Calculated properties

crystal; space group; system; theory; remark; maximum zone-center phonon frequency (no LO-TO splitting) [cm⁻¹]; observed
rhombohedral In2O3; -; -; PET-MAD-S 1.6 (machine-learned potential); without LO-TO splitting; 611; highest zone-centre phonon = 590 cm⁻¹ (the highest Raman-active mode, of Eg symmetry, at room temperature, by Raman scattering, on a powder)
ordered Ta0.5Nb0.5P; P-6m2, hexagonal; at 8 GPa; GGA-PBE; without LO-TO splitting; 416; -
Na5LiS6; Amm2; -; GGA-PBE; without LO-TO splitting; 453; -
ordered Mg0.5Cd0.5S0.5Te0.5; P3m1, trigonal; +2% biaxial strain in the (0001) plane; GGA-PBE; without LO-TO splitting; 329; -
InAlO3; R3c; -; DFT-LDA; without LO-TO splitting; 687; -
fluorite-type CoSi2; Fm-3m; +2.4% uniaxial strain along [111], other dimensions held; GGA-PBEsol; without LO-TO splitting; 333; -
hexagonal-diamond Ge; P6_3/mmc, hexagonal; -; SCAN; "doubtful: the k-mesh, or the interpolation on it, may be too coarse; without LO-TO splitting"; 295; highest zone-centre phonon = 299 cm⁻¹ (4-layer polytype, powder, Raman)
ordered Hf0.5Zr0.5O2; Pc, monoclinic; -2.4% biaxial strain in the (001) plane; GGA-PBEsol; without LO-TO splitting; 744; -
InZnNiP; P3m1, trigonal; -; GGA-PBE; without LO-TO splitting; 318; -
ordered Ge0.125Si0.875; Amm2, orthorhombic; +1% uniaxial strain along [001], other dimensions held; GGA-PBEsol; without LO-TO splitting; 495; -
cubic ZrBaO3; Pm-3m, cubic; +2.4% uniaxial strain along [111]; PET-MAD-S 1.6 (machine-learned potential); without LO-TO splitting; 483; unstrained ZrBaO3 (cubic perovskite, Pm-3m): highest zone-centre phonon = 516 cm⁻¹ (single crystal, infrared reflectivity with Kramers-Kronig analysis)
AlIn2Sb3; I-4m2, tetragonal; -; r²SCAN; without LO-TO splitting; 310; -
1T-HfS2; P-3m1; -1% biaxial strain in the (0001) plane; DFT-LDA; without LO-TO splitting; 348; unstrained HfS2 (1T, P-3m1): highest zone-centre phonon = 337.4 cm⁻¹ (single crystal, 300 K, Raman scattering)
GaAlP2; P-4m2; -0.8% uniaxial strain along [100]; GGA-PBE; without LO-TO splitting; 426; -
cubic SrF2; Fm-3m; +2% biaxial strain in the (110) plane; DFT-LDA; without LO-TO splitting; 298; unstrained SrF2 (fluorite, Fm-3m): highest zone-centre phonon = 383 cm⁻¹ (300 K)
ordered InSbSe1.5Te1.5; Cm, monoclinic; -; SevenNet-0+D3(BJ) (machine-learned potential); without LO-TO splitting; 174; -
Zn2SSe; P3m1; +2% biaxial strain in the (0001) plane; GGA-PBE; without LO-TO splitting; 283; -
PbAl2ZrO6; R32; -; MACE-MPA-0 (machine-learned potential); without LO-TO splitting; 739; -
NbGa2SbO8; Cm, monoclinic; -; GGA-PBEsol; without LO-TO splitting; 907; -
HgCd2S2Se; P3m1, trigonal; -; SevenNet-l3i5 (machine-learned potential); without LO-TO splitting; 264; -
AlIn2N2Sb; Pm, monoclinic; -; PET-OMat-S (machine-learned potential); without LO-TO splitting; 772; -
TaTe2; -; nanosheet; BLYP; without LO-TO splitting; 190; -
2H graphite (C); -; +1% biaxial strain in the (0001) plane; DFT-LDA; without LO-TO splitting; 1502; unstrained C (hexagonal graphite, P63/mmc): highest zone-centre phonon = 1588 cm⁻¹ (infrared spectroscopy)
MgCd4O5; R3m; -; DFT-LDA; without LO-TO splitting; 591; -